Calculated properties

LiGaS₂ (Pna2₁) was studied in revPBE, where its volume equals 21.3 Å³ per atom. Experiment gives it a volume of 20.01 Å³/atom (diffraction).

Within vdW-DF2, SnF₄ (I4/mmm) is found to have a volume of 14.2 Å³ per atom. Experiment gives it a volume of 13.01 Å³/atom (diffraction).

Within rev-vdW-DF2, RhSi (P2₁/c) is found to have a volume of 13.3 Å³ per atom. When it is measured, the volume is 13.04 Å³/atom (diffraction).

cristobalite-type BPO₄ (I4̄) was studied in DFT-r2SCAN, where its volume equals 10.5 Å³ per atom. In experiments on it, the volume is 10.38 Å³/atom (diffraction).

Within DFT (LDA), Ni2TiAl (Fm-3m) is found to have a volume of 12.0 Å³ per atom.

Within vdW-DF3-opt2, Rh (Fm-3m) is found to have a volume of 13.8 Å³ per atom. Experiment gives Rh (Fm-3m) a volume of 13.75 Å³/atom (diffraction).

Within revTPSS, Cs2CO3 (P21/c) is found to have a volume of 22.1 Å³ per atom. Experiment gives it a volume of 21.21 Å³/atom (diffraction).

Li₂SO₄·H₂O (P2₁) was studied in optB86b-vdW, where its volume equals 10.3 Å³ per atom. In experiments on it, the volume is 10.33 Å³/atom (diffraction).

SrB₄O₇ (Pmn2₁) was studied in AM05, where its volume equals 8.4 Å³ per atom. When it is measured, the volume is 8.42 Å³/atom (diffraction).

ZrW2O8 (P213) was studied in r2SCAN+D3 (remark: D3 may have made this false), where its volume equals 17.6 Å³ per atom. Measurements on ZrW2O8 (P213) find a volume of 17.44 Å³/atom (diffraction).

Within revPBE+D3, Be₄B (P4/nmm) is found to have a volume of 7.2 Å³ per atom. In experiments on it, the volume is 8.00 Å³/atom (diffraction).

rhombohedral Bi₂Te₃ was studied in revPBE+D3, where its volume equals 32.9 Å³ per atom. Measurements on it find a volume of 33.87 Å³/atom (diffraction).